DFT results

Experimentally, YVO4 (I41/amd) has a volume of 13.28 Å³/atom (diffraction). At the DFT (LDA) level, tetragonal yttrium orthovanadate in I41/amd shows a volume of 12.8 Å³ per atom.
According to BEEF-vdW, rhombohedral Al5NAs4 in R3m has a volume of 20.9 Å³ per atom.